Formula, Symmetry, Case, Method, Remark, Result, experiment
ordered In₀.₇₅Ga₀.₂₅Te, P3m1, -, PET-OMat-S+D3(BJ) (machine-learned potential), without LO-TO splitting, highest Γ-point phonon frequency 234 cm^-1, -
ordered GeS₀.₅Se₀.₅, -, "atomically thin sheet, +4.8% biaxial strain in its plane", DFT (PBE), without LO-TO splitting, highest Γ-point phonon frequency 315 cm^-1, -
PbGe₂SeTe₂, P3m1, -, DFT (PBEsol), -, cell volume per atom 26.9 A^3/atom, -
ordered Zr₀.₅Ti₀.₅C, R3̄m, -, MS2, -, electronic density of states near the Fermi level (within about 0.2 eV) 0.138 states/eV per atom, -
bcc Ni, -, -, MACE-MPA-0 (machine-learned potential), doubtful: the cell is unstable against strain in DFT, second-order elastic constant C11 181.5 GPa; second-order elastic constant C12 219.6 GPa; second-order elastic constant C44 159.0 GPa, -
Mg₂GeSiN₄, P2₁, -, optB88-vdW, doubtful: it includes the strain energy of another functional's geometry, ΔHf -1.05 eV per atom, -
PbSi₃C₂Ge₂, P3m1, at 4 GPa, r2SCAN+rVV10, -, electronic density of states near the Fermi level (within about 0.2 eV) 0.191 states/eV per atom, -
CuAu-I ordered In₀.₅Ga₀.₅As, P4̄m2, -, PET-OMAD-S (machine-learned potential), -, ΔHf -0.24 eV per atom, -
ordered Sn₀.₅Ge₀.₅S, Pmc2₁, -, DFT-LDA, -, bulk elastic modulus 46 GPa, -
YHF₂, P4/mmm, -, DFT-LDA, -, average high-frequency dielectric constant 2.425, -
TaNbN2, Imm2, -, optB88-vdW, -, electronic density of states near the Fermi level (within about 0.2 eV) 0.076 states/eV per atom, -
NbSi6C5Ge2, R3m, -, DFT (PBE), -, electronic density of states near the Fermi level (within about 0.4 eV) 0.309 states/eV per atom, -
Ca2LaFeO6, R-3, "-3.6% biaxial strain in the (0001) plane, other dimensions held", DFT (PBE), -, net spin moment 0.30 μ_B/atom, -
ordered Ge₀.₁Si₀.₉, I4̄m2, -, DFT (PBEsol), -, ΔHf 0.00 eV per atom, -
GeSc₄Te₇, P3̄m1, -, rev-vdW-DF2, -, volumetric mass density 5.435 g/cc; average distance from each atom to its closest neighbor 2.888 angstrom; lattice constant a 4.128 angstrom; unit-cell parameter c 23.72 angstrom; Sc-site bond length averaged over the 6 nearest neighbours 2.942 angstrom, -
titanium silicide TiSi, Cmmm, -1.5% biaxial strain in the (001) plane, DFT (PBEsol), without LO-TO splitting, highest Γ-point phonon frequency 369 cm^-1, -
titanium vanadium oxide TiVO₄, P2₁/m, -, PBE+U, -, highest spin magnetic moment among all atomic sites 0.994 μ_B, -
Fe₁₅Co intermetallic, Pm3̄m, -1% uniaxial strain along [001], MEAM (force field), -, energy relative to the unstrained structure 0.490 meV atom⁻¹; uniaxial stress (tension positive) -1.346 GPa, -
Ba3Ti4V2O15, C2, -, PBE+U, -, highest spin magnetic moment among all atomic sites 1.020 μ_B, -
cubic CsO₄Cl, F4̄3m, +0.8% biaxial strain in the (001) plane, DFT (PBE), -, cell volume per atom 22.3 A^3/atom, unstrained CsO4Cl (F-43m): volume 21.01 Å³/atom (diffraction)
elpasolite CrNaRb₂F₆, -, -, SevenNet-l3i5 (machine-learned potential), -, bulk elastic modulus 38 GPa, -
AlPO₄ tridymite, P6₃mc, +1.2% biaxial strain in the (0001) plane, DFT (PBE), -, strain along the (0001) plane normal -0.956 %, -
ZrSiC₂, R3m, "+2.25% uniaxial strain along [0001], other dimensions held", PET-MAD-S 1.6+D3(BJ) (machine-learned potential), -, energy relative to the unstrained structure 7.163 meV atom⁻¹; uniaxial stress (tension positive) 7.549 GPa, -
wurtzite MgTe, -, +1% biaxial strain in the (11-20) plane, DFT (PBEsol), -, cell volume per atom 33.7 A^3/atom, unstrained MgTe (P63mc): volume 32.42 Å³/atom (diffraction)
indium gallium aluminum phosphide In₄GaAlP₆, Cm, -, DFT (PBEsol), -, lattice constant a 17.70 angstrom; b-axis lattice constant 4.052 angstrom; unit-cell parameter c 8.104 angstrom; volumetric mass density 4.355 g/cc; average distance from each atom to its closest neighbor 2.459 angstrom; β angle of the conventional unit cell 103.2 °, -
Ga₅InP₃As₃, P3m1, at 3 GPa, r2SCAN meta-GGA, -, hole conductivity effective mass (directional harmonic mean) 0.205 m0, -
tantalum niobium nitride TaNb₂N₃, P6̄m2, +2% uniaxial strain along [11-20], DFT (PBEsol), -, theoretical energy gap 0.00 eV, -
tantalum tungsten selenide TaWSe₄, C2/m, -, PBE+D3(BJ), -, shortest bond length from W to its first coordination sphere 2.545 angstrom; longest W–neighbour distance in the first coordination sphere 2.553 angstrom, -
pyrochlore Sn₂Gd₂O₇, -, -3% biaxial strain in the (001) plane, DFT (PBE), -, cell volume per atom 12.9 A^3/atom, -
tantalum tungsten nitride Ta₅WN₆, P3̄1m, -, SevenNet-l3i5 (machine-learned potential), -, polycrystalline shear modulus in the Voigt-Reuss-Hill approximation 149.9 GPa; polycrystalline Young's modulus (Hill) 392.0 GPa; second-order elastic constant C11 533.0 GPa; second-order elastic constant C12 278.3 GPa; second-order elastic constant C13 168.4 GPa; second-order elastic constant C33 775.7 GPa, -
silver antimonide Ag₃Sb, Pm3̄m, -, PW91, -, theoretical energy gap 0.00 eV, "Ag3Sb (phase not stated): band gap 0 eV (metallic, no gap)"
Sb2S3, R-3m, -, PET-MAD-S 1.6+D3(BJ) (machine-learned potential), -, bulk elastic modulus 41 GPa, "Sb2S3 (Pnma): bulk modulus 27.2 GPa (300 K, synchrotron powder XRD)"